compound & symmetry & functional & result & experiment \\
\hline
thortveitite-type Mn2P2O7 & C2/m & PBE+U & unit-cell parameter a 6.714 Å; lattice constant b 8.696 Å; c-axis length 4.608 Å; angle between the a and c axes of the conventional cell 102.7 deg & a = 6.62, b = 8.578, c = 4.538 Å (powder, 296 K, X-ray diffraction, on the paper's own axes) \\
Hg4TeSe3 & P-43m & DFT (PBEsol) & unit-cell parameter a 6.240 Å; mass density 7.973 g/cm³; average nearest-neighbor distance 2.690 Å & - \\